DFT results

According to GGA-PBEsol, a neutral missing Al atom (site 1 of 3) in Al7P4Sb3 (#146) (calculated in a cell of 42 atoms) has a calculated widest gap near the Fermi level of 0.994 eV and a calculated gap between filled and empty levels of 0.000 eV.
At the GGA-PBEsol level, V2RuIrRh8 (#12) shows a volume of 13.4 Å³/atom.
At the optPBE-vdW level, a (001)-cut slab of CoPt (approx. thickness 7 Å, Ni instead of the outermost Pt) shows a density of states within about 0.2 eV of the Fermi level of 1.602 states/eV per atom, a spin polarisation near the Fermi level of -77.29 % and a largest spin moment on one atom of 1.723 μB.
According to GGA-PBEsol, the (11-20) surface of Pt3Pd2Zn4 (P-3m1) (4.3 Å film) has a calculated band gap of 0.00 eV.
At the r²SCAN level, Na substituting for Zr in ZrTe (P-6m2) (2.78% Na) shows a lattice constant a of 3.815 Å, a lattice constant c of 3.870 Å, a mean distance from the doped site to its 6 nearest neighbours of 2.968 Å and a change in volume per atom of 0.539 %.
According to r2SCAN+SOC, a BaRhCu2(11-20) slab (#166) (slab thickness = 8.5 Å) has a density of states within about 0.2 eV of the Fermi level of 0.516 states/eV per atom.
According to HSE, the (100) surface of LaCuAuGe2 (I-4m2) (4.3 Å film) (remark: doubtful: it includes the strain energy of another functional's geometry) has a surface energy of 1.18 J/m2.
According to TM, the (11-20) surface of AuIn2Sn2Sb (R-3m) (10.7 Å film) (remark: doubtful) has a density of states within about 0.2 eV of the Fermi level of 0.533 states/eV per atom.
At the HSE06+D3 level, La2HFCl4 (#12) shows a volume of 23.9 Å³/atom.
According to PBEsol+DMFT, HfCrP (#189) has a largest lasting moment of a d shell in the paramagnet of 0.347 μB, a largest instantaneous moment of a d shell of 1.927 μB and a mass enhancement of the quasiparticles of 1.329.
According to GGA-PBEsol, CoCu7 (#139) has a density of states within about 0.4 eV of the Fermi level of 0.686 states/eV per atom and a largest spin moment on one atom of 1.205 μB.
At the r2SCAN+SOC level, LaPt4Ni (#162) shows a density of states within about 0.4 eV of the Fermi level of 0.714 states/eV per atom.
According to r²SCAN, an Au7Ag2(10-10) slab (#162) (slab thickness = 8.6 Å) (remark: doubtful) has a density of states within about 0.2 eV of the Fermi level of 0.204 states/eV per atom.
According to GGA-PBEsol, the (101) surface of Sc5AuAl4 (P4/mmm) (9.9 Å film) has a work function of 3.64 eV.
At the r2SCAN-L level, UNiPt4 (F-43m) (remark: doubtful: it includes the strain energy of another functional's geometry) shows a formation energy of -0.39 eV/atom.
According to r²SCAN, a neutral native B interstitial in TiWB2 (#26) (calculated in a cell of 32 atoms) has a density of states within about 0.4 eV of the Fermi level of 0.216 states/eV per atom.
At the r²SCAN level, a (10-10) film of PrCd2 (about 9 Å thick, with Pb for the outermost Cd) shows a net magnetic moment of 0.90 μB/atom.
At the MVS level, a Rb2K2OBr2(001) slab (#139) (slab thickness = 8.6 Å) shows a calculated smallest direct gap of 2.175 eV.
According to HSE, TiV3O8 (#6) has a calculated gap between filled and empty levels of 2.255 eV and a largest spin moment on one atom of 1.045 μB.
According to DFT-LDA, a NiAs-type nickel polonide(10-10) slab (slab thickness = 10.8 Å) has a surface energy of 0.86 J/m2.
According to r²SCAN, GaAl5As5Sb (#156) has a calculated widest gap near the Fermi level of 0.603 eV and a calculated gap between filled and empty levels of 0.603 eV.
According to GGA-PBEsol, a (110)-cut slab of TiPt (approx. thickness 8 Å, Au instead of the outermost Pt) has a work function of 4.33 eV.
According to PBE0-1/3, Ta on the W site in triclinic copper(II) tungstate (1 in every 4 substituted) (remark: not the ground state; doubtful) has a calculated widest gap near the Fermi level of 2.809 eV. In the lab, undoped CuWO4 (triclinic, wolframite-related, P-1) shows a band gap of 2.3 eV (300 K, optical absorption).
At the GGA-PBEsol level, the (110) surface of HfPd5In4 (P4/mmm) (4.7 Å film) shows a work function of 4.39 eV.
According to r²SCAN, La3Fe2Sb3O14 (#166) has a density of 6.409 g/cm³, a mean distance to the nearest neighbour of 2.039 Å, a lattice constant a of 7.538 Å, a lattice constant c of 17.65 Å and a mean distance from Fe to its 2 nearest neighbours of 2.046 Å.
According to HSE, a La4AgZn2Al(10-10) slab (#166) (slab thickness = 4.6 Å) has a calculated band gap of 0.00 eV.
According to optB88-vdW, a (100)-cut slab of CaAuZn3 (approx. thickness 8 Å, Pt instead of the outermost Au) has a work function of 3.46 eV.
According to r²SCAN, the (11-20) surface of RuO3 (P6322) (4.7 Å film) has a density of states within about 0.2 eV of the Fermi level of 0.659 states/eV per atom.
At the HSE level, a GdCuCd(10-10) slab (#189) (slab thickness = 6.4 Å) (remark: doubtful: it includes the strain energy of another functional's geometry) shows a surface energy of 1.27 J/m2.
According to r²SCAN, H on the O site (next to 4 Ba and 2 Sr) in Ba4SrO5 (#87) (1 in every 20 substituted) has a lattice constant a of 8.647 Å, a lattice constant c of 5.486 Å, a mean distance from the doped site to its 6 nearest neighbours of 2.850 Å and a change in volume per atom of 0.212 %.
According to PET-OMat-S (machine-learned potential), MnRu5Al4 (#123) has a shear modulus (Hill average) of 103.4 GPa, a Young's modulus (Hill average) of 262.8 GPa, an elastic constant C11 of 289.8 GPa, an elastic constant C12 of 141.7 GPa, an elastic constant C13 of 142.2 GPa and an elastic constant C33 of 290.9 GPa.
According to GGA-PBEsol, a B-tantala(001) slab (slab thickness = 5.4 Å) has a mean distance to the nearest neighbour of 1.832 Å, a distance between the film's outermost nuclei of 5.174 Å and a shortest distance between two atoms of 1.743 Å.